Simulation summary

| Formula | Symmetry | System | Method | Atomic volume [A^3/atom] | observed |
|---|---|---|---|---|---|
| HfN3WZr | P3m1, No. 156 | - | SevenNet-l3i5 (machine-learned potential) | 11.5 | - |
| ZnSnO3 | R3m | - | vdW-DF-C09 | 12.1 | - |
| Mg2CdZn3O6 | R3 | - | DFT (PBEsol) | 12.4 | - |
| AsIn2Sb | Pmn21, No. 31 | - | PET-OMat-S (machine-learned potential) | 33.0 | - |
| AlTi | Pmmm, No. 47 | Pmmm ordering | DFT (PBE) | 16.8 | - |
| Ge3C | P3m1 | at 4 GPa | GFN1-xTB (tight binding) | 17.7 | - |
| HfSSe | C2/m, No. 12 | at a pressure of 1.5 GPa | rev-vdW-DF2 | 22.8 | - |
| C8SiSn | P1, No. 1 | 60% unlike-species pairs, P1 ordering | DFT (PBEsol) | 8.2 | - |
| CeGe2Ni2 | I4/mmm, No. 139 | - | PET-OMat-S (machine-learned potential) | 16.7 | - |
| ClCu3S3Te | R3m, No. 160 | under biaxial strain of +1% in the (11-20) plane | SevenNet-0 (machine-learned potential) | 20.7 | unstrained ClCu3S3Te (R3m): volume 20.34 Å³/atom (293 K, diffraction) |
| γ-Li3O4V | - | - | r2SCAN meta-GGA | 10.7 | Li3O4V (Pmn21): volume 10.65 Å³/atom (diffraction) |
| NbO4Y | P-4m2, No. 115 | - | SevenNet-0+D3(BJ) (machine-learned potential) | 11.4 | NbO4Y (C2/c): volume 12.22 Å³/atom (diffraction) |
| GeO4Si | P21, No. 4 | under biaxial strain of +1% in the (001) plane | PET-MAD-S 1.6 (machine-learned potential) | 14.8 | - |
| AsGa3PSb | Imm2, No. 44 | - | PET-MAD-S 1.6 (machine-learned potential) | 23.8 | - |
| Br2ClTl3 | P-6m2, No. 187 | - | DFT (PBEsol) | 33.6 | - |
| MoNbS4 | P-6m2, No. 187 | at a pressure of 1.5 GPa | PBE+D3(BJ) | 17.5 | - |
| ZrN | P63/mmc | +1% uniaxial strain along [0001] | SevenNet-l3i5 (machine-learned potential) | 12.4 | unstrained ZrN (Fm-3m): volume 11.99 Å³/atom (diffraction) |
| 6H-ZnS | P63mc | - | PET-OMat-S (machine-learned potential) | 20.2 | ZnS (8-layer polytype, P63mc): volume 19.71 Å³/atom (diffraction) |
| Sb2Zn3 | Pn-3m, No. 224 | - | DFT (PBEsol) | 24.4 | - |
| In2STe | R-3m, No. 166 | - | DFT (PBE) | 26.9 | - |
| GeTi | Fm-3m, No. 225 | - | DFT-LDA | 16.3 | - |
| CdZn3S4 | P3m1 | - | DFT (PBE) | 21.6 | - |
| GeO6Si2 | C222, No. 21 | under biaxial strain of -0.8% in the (001) plane | rigid-ion Morse (force field) | 14.8 | - |
| L12 Ni3Pt | Pm-3m, No. 221 | - | DFT (PBEsol) | 11.7 | - |